In substituting for Zn in Mg3ZnO4 (space group C2/c) (1 in 4) was studied in HSE06, where its calculated widest band gap in the vicinity of the Fermi level equals 4.167 eV and its calculated gap between the highest occupied and lowest unoccupied levels equals 0.000 eV. Within DSH, a neutral sulfur-site vacancy (site 2 of 2) in monoclinic Al<sub>2</sub>BrClS<sub>2</sub> (space group No. 8) (periodic cell with 36 atoms) is found to have a calculated widest band gap in the vicinity of the Fermi level of 4.357 eV and a calculated gap between the highest occupied and lowest unoccupied levels of 4.357 eV. monoclinic Cl<sub>2</sub>Ni<sub>3</sub>O<sub>10</sub>Se<sub>4</sub> (space group No. 12) was studied in HSE03 (remark: not the ground state), where its calculated widest band gap in the vicinity of the Fermi level equals 4.202 eV, its calculated gap between the highest occupied and lowest unoccupied levels equals 4.202 eV and its maximum local spin moment equals 1.745 Bohr magnetons. Substitutional antimony on the polonium site in trigonal La<sub>2</sub>PoS<sub>2</sub> (space group No. 164) (1 out of 6) was studied in PBEsol, where its calculated widest band gap in the vicinity of the Fermi level equals 1.307 eV and its calculated gap between the highest occupied and lowest unoccupied levels equals 0.000 eV. In experiments on undoped GaInO3 (β-Ga2O3 type, C2/m), the band gap is 3.3 eV (approximate). Within r2SCAN, substitutional phosphorus on the gallium site in GaInO<sub>3</sub> II (dopant: P, 25%) (remark: doubtful) is found to have a calculated widest band gap in the vicinity of the Fermi level of 0.221 eV. Substitutional tellurium on the sulfur site (site 5 of 5) in orthorhombic Cd<sub>2</sub>Mg<sub>2</sub>S<sub>5</sub>Zn (space group No. 44) (1 out of 15) was studied in DD-r2SCANH, where its calculated widest band gap in the vicinity of the Fermi level equals 3.403 eV and its calculated gap between the highest occupied and lowest unoccupied levels equals 3.403 eV. Within HISS, substitutional bismuth on the arsenic site in monoclinic AsSb<sub>3</sub>Se<sub>6</sub> (space group No. 11) (1 out of 4) is found to have a calculated widest band gap in the vicinity of the Fermi level of 0.701 eV and a calculated gap between the highest occupied and lowest unoccupied levels of 0.701 eV. Experiment gives BAs (F-43m) a band gap of 1.82 eV (cubic (zinc blende), single crystal, 300 K, UV-visible absorption). Within r2SCANh, cubic BAs (space group F-43m) is found to have a calculated widest band gap in the vicinity of the Fermi level of 1.868 eV and a calculated gap between the highest occupied and lowest unoccupied levels of 1.868 eV. Substitutional silicon on the tin site in tetragonal Ag<sub>2</sub>MgSe<sub>4</sub>Sn (space group No. 121) (1 out of 4) was studied in HSE06, where its calculated widest band gap in the vicinity of the Fermi level equals 1.177 eV and its calculated gap between the highest occupied and lowest unoccupied levels equals 1.177 eV. Within optB88-vdW, a neutral tantalum-site vacancy in orthorhombic Fr<sub>2</sub>O<sub>4</sub>TaTl (space group No. 44) (periodic cell with 32 atoms) (remark: doubtful: the moment doesn't fit the electron count, so bands are partly filled on this k-mesh) is found to have a calculated widest band gap in the vicinity of the Fermi level of 1.579 eV and a calculated gap between the highest occupied and lowest unoccupied levels of 0.025 eV. In experiments on BaMgF4 (Cmc21), the optical gap is 9.5 eV (absorption onset from transmission and excitation spectra). Within HISS, orthorhombic barium magnesium fluoride (BaMgF<sub>4</sub>) (space group No. 63) is found to have a calculated widest band gap in the vicinity of the Fermi level of 10.39 eV and a calculated gap between the highest occupied and lowest unoccupied levels of 10.39 eV. Within r2SCAN0, monoclinic BiLa<sub>3</sub>O<sub>3</sub> (space group No. 12) is found to have a calculated widest band gap in the vicinity of the Fermi level of 1.983 eV and a calculated gap between the highest occupied and lowest unoccupied levels of 1.983 eV. Within HISS, substitutional selenium on the sulfur site in rhombohedral NaS<sub>2</sub>Sc (space group No. 166) (1 out of 14) is found to have a calculated widest band gap in the vicinity of the Fermi level of 3.190 eV and a calculated gap between the highest occupied and lowest unoccupied levels of 3.190 eV. Within r2SCAN, rhombohedral BaS<sub>2</sub>Tl<sub>2</sub> (space group No. 166) is found to have a calculated widest band gap in the vicinity of the Fermi level of 1.978 eV and a calculated gap between the highest occupied and lowest unoccupied levels of 1.978 eV. Experiment gives undoped GaInS3 (P61) a band gap of 2.73 eV (imaging spectroscopic ellipsometry). Within PBEsol, a neutral sulfur-site vacancy (site 1 of 3) in hexagonal GaInS<sub>3</sub> (space group No. 169) (periodic cell with 30 atoms) is found to have a calculated widest band gap in the vicinity of the Fermi level of 1.784 eV and a calculated gap between the highest occupied and lowest unoccupied levels of 1.784 eV. Substitutional selenium on the antimony site (next to 3 Al and 1 Ga) in triclinic AlAs<sub>5</sub>Ga<sub>6</sub>Sb<sub>2</sub> (space group No. 1) (1 out of 6) was studied in HSE06, where its calculated widest band gap in the vicinity of the Fermi level equals 0.551 eV and its calculated gap between the highest occupied and lowest unoccupied levels equals 0.000 eV. In the lab, Sr2FeO3 (phase not stated) shows an ordered moment of 3.1 μB (for Fe). Within B3LYP, Sr2FeO3 (space group Immm) is found to have a calculated widest band gap in the vicinity of the Fermi level of 2.076 eV, a calculated gap between the highest occupied and lowest unoccupied levels of 2.076 eV and a maximum local spin moment of 3.470 Bohr magnetons. Within optB88-vdW, Cd4S3Se (space group Pm) is found to have a calculated widest band gap in the vicinity of the Fermi level of 0.794 eV and a calculated gap between the highest occupied and lowest unoccupied levels of 0.794 eV. When Ni3V2O8 (Cmce) is measured, the band gap is 2.29 eV (Kagome staircase, single crystal, 300 K, optical absorption). Ni3V2O8 (space group Cmce) was studied in LDA, where its calculated widest band gap in the vicinity of the Fermi level equals 0.210 eV and its calculated gap between the highest occupied and lowest unoccupied levels equals 0.210 eV. Substitutional iodine on the bromine site (5-fold site) in orthorhombic Br<sub>4</sub>Li<sub>2</sub>Mg (space group No. 65) (dopant: I, 3.12%) was studied in DD-r2SCANH, where its calculated widest band gap in the vicinity of the Fermi level equals 7.160 eV and its calculated gap between the highest occupied and lowest unoccupied levels equals 7.160 eV. Within HSE06, orthorhombic Bi<sub>4</sub>O<sub>4</sub>Se<sub>3</sub> (space group No. 38) is found to have a calculated widest band gap in the vicinity of the Fermi level of 1.255 eV and a calculated gap between the highest occupied and lowest unoccupied levels of 1.255 eV. S substituting for F (site 1 of 3) in BaBOF3 (space group P21/c) (1 in 24) was studied in r2SCAN (remark: doubtful: the cell isn't fully relaxed), where its calculated widest band gap in the vicinity of the Fermi level equals 5.140 eV and its calculated gap between the highest occupied and lowest unoccupied levels equals 1.006 eV. Within PBEsol, a neutral silicon antisite on the germanium site in monoclinic GeN<sub>4</sub>SiZn<sub>2</sub> (space group No. 6) (periodic cell with 32 atoms) is found to have a calculated widest band gap in the vicinity of the Fermi level of 0.809 eV and a calculated gap between the highest occupied and lowest unoccupied levels of 0.809 eV. Substitutional silicon on the aluminum site (next to 1 As, 1 Ga and 2 P) in triclinic Al<sub>3</sub>As<sub>3</sub>Ga<sub>5</sub>P<sub>5</sub> (space group No. 1) (1 out of 6) was studied in r2SCAN, where its calculated widest band gap in the vicinity of the Fermi level equals 0.657 eV and its calculated gap between the highest occupied and lowest unoccupied levels equals 0.000 eV.